DFT results

compound; space group; system; functional; remark; result; measured
rhombohedral PtSe6Sn2; R-3, No. 148; -; PET-OMat-S (machine-learned potential); doubtful: it includes the strain energy of another functional's geometry; formation energy per atom -0.37 eV atom⁻¹; -
NaZnAs; P4/nmm; Cu substituting for Zn, 1 in 8; LDA; doubtful: it includes the strain energy of another functional's geometry; substitution energy 0.29 eV; -
tetragonal Cd2S2SeZn; I-4m2, No. 119; -; HSE06@PBE; -; computed VBM–CBM gap 1.90 eV; -
trigonal AgI4Sb; P3m1, No. 156; -; PBE+D3(BJ); doubtful: the average over energy may be far from the value at the Fermi level itself, and can even change the other way; density of states within about 0.4 eV of the Fermi energy 0.440 states/eV per atom; -
trigonal F3LiNa2; P-3m1, No. 164; (10-10) face, 11.0 Å slab; HSE06@PBE; -; ionisation energy 8.51 eV; -
orthorhombic Al4GeS10Si; Pmn2_1, No. 31; neutral S_i, relative to the pure elements, supercell of 32 atoms; r2SCAN; doubtful: it includes the strain energy of another functional's geometry; E_f 0.42 eV; -
marcasite-type ruthenium diphosphide; Pnnm, No. 58; (100) face, 5.1 Å slab; PBEsol; -; computed VBM–CBM gap 0.00 eV; bulk RuP2 (Pnnm): optical gap = 0.8 eV (298 K)
cubic ReSTe; F-43m, No. 216; (001) face, 15.0 Å slab; PET-MAD-S 1.6 (machine-learned potential); -; surface energy 0.59 J m-2; -
TiSnS3Se; P3m1; neutral S-on-Sn antisite, 24-atom cell, from the pure elements; LDA; -; E_f 2.27 eV; -
alpha-cesium antimony chloride; P321, No. 150; -; PBE; -; "a-axis length 7.823 Å; c-axis lattice parameter 9.493 Å"; a = 7.633, c = 9.345 Å (diffraction)
F4HgZn; -; slab cut parallel to the (100) plane, t_film ≈ 10 Å, surface ∥ parent {110}_tet, Br replacing the outermost F; WC; -; work function 5.46 eV; -
TiGeSi; Fdd2; (100) surface, 3.7 Å film; r2SCAN; -; surface energy 1.63 J m-2; -
orthorhombic GeO8SiSn2; Pmmm, No. 47; -; BLYP; -; formation energy per atom -1.62 eV atom⁻¹; -
ZrTiO4; C2/m; (100) surface, 5.1 Å film; PBE+U; -; ionisation energy 5.48 eV; -
PbHCl; P63/mmc; neutral Cl vacancy, 24-atom cell; vdW-DF-C09; -; density of states within about 0.4 eV of the Fermi energy 0.157 states/eV per atom; -
cobalt (Co); -; slab cut parallel to the (001) plane, approximately 14 Å thick; PBEsol; -; "density of states within about 0.2 eV of the Fermi energy 1.143 states/eV per atom; spin polarization near EF -73.39 %; maximum local spin moment 1.840 μB"; -
NbWSi4; C2/m; (100) surface, 4.0 Å film; PBE; -; work function 4.42 eV; -
trigonal SSeZn2; P3m1, No. 156; (11-20) face, 5.8 Å slab; LDA; -; surface energy 0.58 J m-2; -
cubic FHfN; F-43m, No. 216; (110) face, 16.3 Å slab; AM05; -; electron affinity χ 1.45 eV; -
Mo2Cr2CN3; P3m1; -; PBEsol; -; density of states within about 0.4 eV of the Fermi energy 0.517 states/eV per atom; -
trigonal Al3Pt2; P-3m1, No. 164; (10-10) face, 11.0 Å slab; PBEsol; -; computed VBM–CBM gap 0.00 eV; -
monoclinic Ge2N4Sn; P2_1/m, No. 11; -; PBEsol; doubtful; hole effective mass (harmonic mean over directions) 4.968 m_0; -
Ge2Sb2Te5; Cm; -; PBE+SOC; -; computed VBM–CBM gap 0.00 eV; Ge2Sb2Te5 (hexagonal): optical gap = 0.5 eV (degenerate p-type, Burstein-Moss shifted)
hexagonal CdHgS2; P6_3mc, No. 186; (10-10) face, 10.8 Å slab; PBEsol; -; electron affinity χ 4.96 eV; -
tetragonal CuNi; P4/nmm, No. 129; (001) face, 14.1 Å slab; PBEsol; -; magnetic moment 0.19 μB per atom; -
BaHgPb; C2/m; -; PET-OMAD-S (machine-learned potential); -; volume 32.2 Å3/atom; -
MgZn3S3Te; P3m1; I substituting for Te, 1 in 4; PBE; doubtful: it includes the strain energy of another functional's geometry; substitution energy 0.94 eV; -
CrSiTe3; R-3; sheet, 2 layers; rVV10; -; electron affinity χ 4.61 eV; -
rhombohedral AlAs2In; R3m, No. 160; -; BLYP; -; "computed maximum gap around the Fermi energy 0.381 eV; computed HOMO-LUMO gap 0.381 eV"; -
tetragonal hafnium oxide; -; -; PBEsol; -; "a-axis length 3.565 Å; c-axis lattice parameter 5.144 Å; ρ 10.69 g cm⁻³; average nearest-neighbor distance 2.067 Å; mean separation ⟨d⟩ between hafnium and its 4 closest neighbors 2.067 Å"; HfO2 (phase not stated): density = 10.2 g/cm³
orthorhombic As3LaO9; C222_1, No. 20; neutral V_O (site 1 of 5), relative to the pure elements, supercell of 26 atoms; BLYP; doubtful: it includes the strain energy of another functional's geometry; E_f 1.21 eV; -
InSb; -; (110) film, about 9 Å thick; r2SCAN; -; ionisation energy 4.74 eV; -